Calculations on a neutral nitrogen interstitial defect in dhcp aluminum (supercell of 48 atoms) with PBEsol yield a near-Fermi-level density of states (DOS, window half-width ≈ 0.4 eV) of 0.373 states/eV per atom.
Calculations on the (110) surface of AuIn2 (space group Fm-3m) (7.1 Å film) with PBE yield a near-Fermi-level density of states (DOS, window half-width ≈ 0.2 eV) of 0.426 states/eV per atom.
Calculations on the (10-10) ordered Zr0.5Ti0.5N surface (space group #166) (d_slab = 3.6 Å) with LDA yield an electron work function of 3.28 eV.
With B3LYP, we obtain for B6P5N (space group #8) a computed max. energy gap near EF of 2.765 eV and a computed occupied-unoccupied gap of 2.765 eV.
Calculations on ordered Co2Hf0.5Zr0.5Si2 (space group #123) with r2SCAN yield a near-Fermi-level density of states (DOS, window half-width ≈ 0.4 eV) of 0.528 states/eV per atom.
Calculations on Zr2Ti2VN5 (space group #44) with PBEsol yield a cell parameter a of 3.065 Å, a b lattice parameter of 4.361 Å, a unit cell dimension c of 15.29 Å, a density ρ of 6.486 g/cm^3, an average distance from each atom to its closest neighbor of 2.131 Å and a closest atom–atom distance of 2.067 Å.
With r2SCAN, we obtain for the (110) lithium fluoride surface (space group #225) (d_slab = 4.3 Å) an electron affinity (EA) of 0.71 eV. As measured, LiF (Fm-3m) has an electron affinity of 1 eV (nanostructure, 15 nm nanocrystalline film on Si(001), not epitaxial, (e).
With r²SCAN+D3(BJ)-ATM, we obtain for a neutral hydrogen vacancy in ordered Rb1.5K0.5HF (space group #139) (32-site supercell, all Δμ = 0 relative to the elemental phases) (remark: doubtful: it includes the strain energy of another functional's geometry) a formation energy E_f of 1.17 eV.
With PBE, we obtain for the (100) Ga3P2As surface (space group #119) (d_slab = 7.7 Å) (remark: doubtful: it includes the strain energy of another functional's geometry) a surface formation energy of 0.65 J m-2.
With vdW-DF-C09, we obtain for a sulfur substitutional on selenium (5-fold site) in wilkmanite (trinickel tetraselenide) (6.25% S-doped) a near-Fermi-level density of states (DOS, window half-width ≈ 0.4 eV) of 0.649 states/eV per atom.
With PBE+D3(BJ), we obtain for Mo3VS8 (space group #44) (remark: doubtful) a near-Fermi-level density of states (DOS, window half-width ≈ 0.4 eV) of 0.243 states/eV per atom.
With SevenNet-l3i5 (machine-learned potential), we obtain for zinc-blende TiC (space group F-43m) a mean atomic volume of 13.2 Å3/atom. Experimentally, TiC (Fm-3m) has a volume of 10.13 Å³/atom (diffraction).
With HSE06, we obtain for ordered In0.4Ga0.2Al0.4P (space group #8) a computed max. energy gap near EF of 2.026 eV and a computed occupied-unoccupied gap of 2.026 eV.
Calculations on ZrWSi (space group #157) with r2SCAN yield a near-Fermi-level density of states (DOS, window half-width ≈ 0.4 eV) of 0.792 states/eV per atom.
With PBE, we obtain for Sc2InAl3N6 (space group #156) a density ρ of 3.996 g/cm^3, an average distance from each atom to its closest neighbor of 1.978 Å, a cell parameter a of 3.333 Å, a unit cell dimension c of 15.97 Å, an average bond length from In to its 4 closest atoms of 2.134 Å and an average bond length from Sc to its 4 closest atoms of 2.068 Å.
With LDA, we obtain for BaSrCuO3 (space group #44) a cell parameter a of 3.606 Å, a b lattice parameter of 3.976 Å, a unit cell dimension c of 12.58 Å, a density ρ of 6.197 g/cm^3, an average distance from each atom to its closest neighbor of 2.121 Å and a closest atom–atom distance of 1.874 Å.